Calculated properties

Calculations on SrZnOS (space group P63mc) with evGW0 yield a theoretical bandgap energy of 4.6 eV. Calculations on CuAu-type CuInS2 with Boltzmann equation in r2SCAN yield a fraction of the phonon thermal conductivity carried by interband tunneling at 300 K (r2SCAN BTE) of 0.68 %, an anisotropy factor κ_lat(max)/κ_lat(min) at T = 300 K from the BTE with the r2SCAN meta-GGA of 1.17, a lattice contribution to the thermal conductivity along the least conducting axis at 300 K, calculated by solving the BTE with the r²SCAN functional of 8.53 W/m·K, a mode-averaged phonon linewidth normalized by frequency at 300 K with the r2SCAN meta-GGA of 1.8 % and a mean phonon thermal conductivity at 300 K calculated with the r2SCAN functional of 9.49 W/m·K. When CuInS2 (chalcopyrite, I-42d) is measured, the thermal conductivity is 0.037 W/(cm K). With r2SCANh, we obtain for tetragonal spinel LiZnNbO4 (space group P4322) an average volume per atom of 11 Å^3/atom. Experimentally, it has a volume of 11.09 Å³/atom (diffraction). Calculations on ordered Ba0.25Sr0.75O (space group Pm-3m) with r2SCAN yield an elastic shear modulus of 52 GPa and a Young's modulus E of 130 GPa.